First-principles data

WTeO6 (No. 123) (pressure: 5 GPa) was studied in r2SCAN meta-GGA, where its (V − V0)/V0 equals -2.046 %. gamma-Y2Si2O7 (-0.75% biaxial strain parallel to (001)) was studied in HSE06@PBE, where its theoretical bandgap energy equals 6.84 eV. Within MACE-MPA-0+D3(BJ) (machine-learned potential), Ta3SbO10 (No. 6) (remark: doubtful) is found to have a formation enthalpy of -2.62 eV atom⁻¹. Within DFT (PBE), Ni3Fe2CaAs3 (No. 63) is found to have a maximum local spin moment of 1.550 Bohr magnetons. Within HSEsol, ordered Sc0.5In0.5N (No. 8) is found to have a theoretical bandgap energy of 2.41 eV. MgB2CGe (Pmn21) was studied in DFT (PBEsol), where its D(E) averaged from about 0.2 eV below to about 0.2 eV above EF equals 0.192 states/eV per atom. Within mBJ, CaRb2H4 (No. 139) (-1% biaxial strain parallel to (110)) is found to have a theoretical Eg (direct) of 5.286 eV. D022 VPt3 (I4/mmm) (-2% uniaxial strain along [110]) was studied in PET-OMat-S (machine-learned potential), where its cell volume per atom equals 14.8 A^3/atom. Experiment gives unstrained VPt3 (I4/mmm) a volume of 14.58 Å³/atom (diffraction). AcN (No. 186) was studied in DFT (PBEsol), where its D(E) averaged from about 0.2 eV below to about 0.2 eV above EF equals 0.073 states/eV per atom. Within DFT (PBEsol), FeNbO4 (Cmmm) (spins alternating (110) planes) is found to have a theoretical density of 5.370 g/cm³ and a mean NN distance of 1.979 Å. Within vdW-DF-C09, MgPbSb4O12 (No. 162) is found to have a theoretical bandgap energy of 2.25 eV. rock-salt SnTe (+3% biaxial strain parallel to (001)) was studied in SevenNet-0 (machine-learned potential), where its cell volume per atom equals 34.8 A^3/atom. As measured, unstrained SnTe (Fm-3m) has a volume of 31.11 Å³/atom (diffraction).